DFT results

compound, symmetry, case, theory, remark, result, lab value
rhombohedral ordered W0.25Mo0.75(0001) slab, R-3m, 5.5 Å film, LDA, -, work function 3.89 eV, -
Hg6S3Se2Te, P3m1, "P substituting for S (site 3 of 3), 16.7% P", PBEsol+D3(BJ), -, calculated gap between filled and empty levels 0.000 eV, -
HfVO4, -, "(110) film, about 7 Å thick ({100} on the underlying tetragonal axes), with Se for the outermost O", r2SCAN, doubtful, work function 5.82 eV, -
InSb-I(110) slab, -, 7.0 Å film, PBE, -, ionization potential 4.60 eV, "ionisation energy = 4.77 eV (single crystal, (110) face, 300 K, p-type, 5e14 cm-3, photoelectric emission)"
tetragonal ordered Hf0.5Ti0.5O2(100) slab, I-4m2, 3.9 Å film, PBE, -, ionization potential 7.22 eV, -
4Hc-TaSe2, -, "sheet, 3 layers", LDA, -, calculated band gap 0.00 eV, "bulk TaSe2 (phase not stated): band gap = 0 eV (a metal, no gap)"
orthorhombic Hf3Nb5N8, Pmm2, -, PBEsol, -, lattice constant a 3.016 Å; lattice constant b 10.94 Å; lattice constant c 5.232 Å, -
1T-HfS2, P-3m1, "sheet, 1 layer", PBE0@PBE, -, calculated band gap 2.80 eV, "bulk HfS2 (P-3m1): band gap = 2.02 eV (300 K, transmittance and thermoreflectance)"
hexagonal MoNbS4, P-6m2, "neutral interstitial Mo, 24-atom cell", optB88-vdW, -, density of states within about 0.4 eV of the Fermi level 0.367 states/eV per atom, -
trigonal In3P2As(11-20) slab, P3m1, 8.4 Å film, r2SCAN, -, electron affinity 3.89 eV, -
natisite-type Li2TiSiO5, -, -, revTPSS, -, hole mass (harmonic mean over directions) 1.501 m_e, -
monoclinic SrHfZn2Cd2Sb4, P2/m, -, PBEsol, -, density of states within about 0.4 eV of the Fermi level 0.379 states/eV per atom, -
tetragonal Si3CGe2(100) slab, I-4m2, 5.4 Å film, rev-vdW-DF2, -, density of states within about 0.2 eV of the Fermi level 0.427 states/eV per atom, -
tetragonal FeCoNi, I4mm, "Al at the Fe position, 1 in 9", PBE, -, density of states within about 0.4 eV of the Fermi level 1.073 states/eV per atom; spin polarisation near the Fermi level -59.34 %; net spin moment of the cell 40.31 μB; largest spin moment on one atom 2.596 μB, -
orthorhombic Hf3Nb5C8, Amm2, -, PET-MAD-S 1.6 (machine-learned potential), -, volume 11.6 Å³/atom, -
monoclinic FeCu4Al5(010) slab, C2/m, 8.0 Å film, PET-OMat-S (machine-learned potential), -, surface energy 1.40 J/m2, -
trigonal TaSnSe4, P-3m1, "In at the Ta position, 1 in 4", PBE+D3(BJ), -, density of states within about 0.4 eV of the Fermi level 0.246 states/eV per atom, -
orthorhombic ordered W0.8Mo0.2(010) slab, Fmmm, 6.7 Å film, PBEsol, -, density of states within about 0.2 eV of the Fermi level 0.919 states/eV per atom, -
TlGa3Ge4Te4, Cm, -, PET-OMat-S+D3(BJ) (machine-learned potential), without LO-TO splitting, highest zone-center phonon 276 cm-1, -
hexagonal ordered Ge1.5Si1.5N4, P-6, "S at the N position (next to 3 Ge), 1 in 16", PBEsol, -, lattice constant a 8.013 Å; lattice constant c 3.037 Å; mean distance from the doped site to its 3 nearest neighbours 2.259 Å; change in volume per atom 4.889 %, -
YSc3InN5, Cm, -, vdW-DF-C09, -, electron effective mass 0.37 m_e, -
D019 WCo3, P6_3/mmc, "neutral B interstitial defect, 24-atom cell, W-rich", r2SCAN, doubtful: it includes the strain energy of another functional's geometry, formation energy 1.33 eV, -
lautite (CuAsS), Pnma, "(100) surface, 22.5 Å film", BLYP, -, ionization potential 4.08 eV, -
monoclinic InGaAlN3(100) slab, P2_1, 9.8 Å film, r2SCAN+D3(BJ), -, calculated smallest direct gap 1.786 eV, -